Simulation summary

Task: estimate the optB88-vdW result for tetragonal CaRuO4 in I41/a, no. 88.
Answer: largest spin moment on one atom 0.965 μB

Q: What does r2SCAN+D3(BJ)-ATM give for orthorhombic ZnVO3 in Cmcm, no. 63?
A: The largest spin moment on one atom is 0.793 μB.

Q: What does HSE06 hybrid DFT give for monoclinic FeC2N2S2 in C2/m, no. 12 (remark: not the ground state)?
A: The largest spin moment on one atom is 3.470 μB.
Experimentally, it has an ordered moment of 4.95 μB (for Fe, 10 K, neutron powder diffraction).

Task: estimate the GGA-PBEsol result for LuCo4Au in F-43m.
Answer: largest spin moment on one atom 1.498 μB, Poisson's ratio (Hill average) 0.323, longitudinal speed of sound in a polycrystal 4.678 km/s, transverse speed of sound in a polycrystal 2.391 km/s and elastic Debye temperature 336.4 K

Task: estimate the HSE06 hybrid DFT result for trigonal InMnGaF6 in P312, no. 149 (+1.5% (0001) biaxial strain).
Answer: largest spin moment on one atom 4.493 μB, energy relative to the unstrained cell 2.253 meV/atom and mean in-plane stress, positive in tension 1.400 GPa

Q: What does DSH give for monoclinic Mg2MnI6 in C2/m, no. 12?
A: The largest spin moment on one atom is 4.802 μB.

Task: estimate the EV93 result for hexagonal GdCuO2 in P63/mmc, no. 194 (at 4.5 gigapascals).
Answer: largest spin moment on one atom 6.732 μB

Q: What does r2SCAN+rVV10 give for orthorhombic MnAlF5 in Immm, no. 71?
A: The largest spin moment on one atom is 4.354 μB.
In experiments on MnAlF5 (phase not stated), the ordered moment is 4.05 μB (for Mn, 1.2 K).

Task: estimate the SCAN result for monoclinic HfVSi2O7 in C2, no. 5 (at 1.5 gigapascals).
Answer: largest spin moment on one atom 2.639 μB

Q: What does HISS give for rhombohedral CaNi4O8 in R-3m, no. 166 (-1.5% axial strain along [0001] at fixed cross-section)?
A: The largest spin moment on one atom is 1.748 μB, the energy relative to the unstrained cell is 1.267 meV/atom and the uniaxial stress, positive in tension is -2.336 GPa.

Q: What does LAK give for BaMnWO6 in P312?
A: The largest spin moment on one atom is 2.887 μB.

Q: What does HSE06 hybrid DFT give for TlCoCl3 in P63/mmc (-2.4% biaxial strain in the (10-10) plane)?
A: The largest spin moment on one atom is 2.695 μB, the energy relative to the unstrained cell is 4.406 meV/atom and the mean in-plane stress, positive in tension is -1.203 GPa.